Computed values

At the PBE level, CoS₃Tm in Pnma shows a lattice constant a of 7.589 angstrom, a unit cell dimension b of 3.591 angstrom and a cell parameter along the c axis of 12.21 angstrom. According to LDA (VWN), NbSiTa in P3m1 has an electronic density of states near the Fermi level (within about 0.2 eV) of 0.503 states/eV per atom and a mean Fermi speed of 5.144 10⁵ m/s. According to PBE, LiPZr2O6 in P4/mmm has a formation enthalpy of -1.86 eV atom⁻¹. At the MACE-MPA-0 (machine-learned potential) level, Ti2SiGe in C2/m (-3.6% biaxial strain in the (010) plane, other dimensions held) shows an energy difference ΔE with respect to the unstrained lattice of 42.05 meV/atom and a mean in-plane stress (negative in compression) of -13.20 GPa. At the PET-MAD-S 1.6 (machine-learned potential) level, AsNbPTa in Imm2 (-1.5% uniaxial strain along [100]) shows a mean atomic volume of 16.6 Å³/atom. According to PBEsol, AlMg in P2/m (+1% uniaxial strain along [001]) has an electronic density of states near the Fermi level (within about 0.2 eV) of 0.454 states/eV per atom and a σ (uniaxial, tension positive) of 0.550 GPa. According to PET-OMat-S (machine-learned potential), ferroelectric orthorhombic HfO₂ (+2.4% uniaxial strain along [100], other dimensions held) (remark: without LO-TO splitting) has a top zone-centre optical mode of 712 cm-1. Experiment gives unstrained HfO2 (P21/c) a highest zone-centre phonon of 773 cm⁻¹ (Raman scattering). According to LDA, Co₃NiSiSn in P3m1 has a net magnetic moment μ of 0.00 μB/atom. At the PET-MAD-S 1.6 (machine-learned potential) level, C₄Si₃Sn in Pmm2 shows a mean atomic volume of 11.6 Å³/atom. According to r2SCAN, IrMo₃O₈ in R3̄ has a net magnetic moment μ of 0.42 μB/atom. According to PBE+D3(BJ), CdI2-type I₂Mg has a min. optical phonon freq. at Γ (imag. as negative) of 66.33 cm-1, a mean high-frequency relative permittivity of 4.397, a long-wavelength refractive index n∞ averaged over polarisation directions of 2.097 and a birefringence (ne − no) of -0.119. At the LDA level, MoSe₄Sn in P2/m (remark: without LO-TO splitting) shows a top zone-centre optical mode of 253 cm-1. According to r2SCAN+D3(BJ), H2SeO3 in P1 (at 6 GPa) has a conduction-band effective mass of 0.93 m_0. At the PET-OMat-S (machine-learned potential) level, Hf2Zr2C3N in R-3m shows a min. optical phonon freq. at Γ (imag. as negative) of 103.1 cm-1. According to PET-OMat-S+D3(BJ) (machine-learned potential), AlInN₈Sc₆ in Pmmm (-1.5% uniaxial strain along [100]) has an energy difference ΔE with respect to the unstrained lattice of 3.099 meV/atom and a σ (uniaxial, tension positive) of -5.968 GPa. At the rSCAN level, B₂NP in Cmm2 (remark: doubtful: it includes the strain energy of another functional's geometry) shows a formation enthalpy of -0.33 eV atom⁻¹. According to HSE06@PBE, Hf3Ge3N8 in R3 has a calculated band gap of 2.19 eV. According to PBE, Bi₃Ga₅P₂ in Imm2 (-3% biaxial strain in the (100) plane) (remark: doubtful: the k-mesh, or the interpolation on it, may be too coarse) has an electronic density of states near the Fermi level (within about 0.2 eV) of 0.071 states/eV per atom. According to PET-OMat-S (machine-learned potential), CoPd in R3̄m (-1% uniaxial strain along [0001]) has an energy difference ΔE with respect to the unstrained lattice of 1.113 meV/atom and a σ (uniaxial, tension positive) of -2.710 GPa. According to optB88-vdW, Sc3InN4 in Pmmm (remark: doubtful: it includes the strain energy of another functional's geometry) has a formation enthalpy of -1.80 eV atom⁻¹. According to PBE, ZnTiCO in R3m has a mean atomic volume of 12.9 Å³/atom. At the rev-vdW-DF2 level, C₂ScTlZn in P4̄m2 (remark: doubtful) shows an electronic density of states near the Fermi level (within about 0.2 eV) of 0.223 states/eV per atom. At the CHGNet 0.3.0+D3(BJ) (machine-learned potential) level, F₄KMnTl in I4mm shows a G_Hill of 13.41 GPa, a Young's modulus (Voigt–Reuss–Hill average) of 36.48 GPa, an elastic constant C11 of 80.61 GPa, an elastic constant C12 of 28.02 GPa, an elastic constant C13 of 25.63 GPa and an elastic constant C33 of 71.45 GPa. According to MS2, Br₃Cl₃Cs₂Sn₂ in Pmm2 (-1.2% biaxial strain in the (001) plane) has a calculated band gap of 0.82 eV. When unstrained CsSnCl1.5Br1.5 (alloy, Pm-3m) is measured, the band gap is 2.26 eV (diffuse reflectance).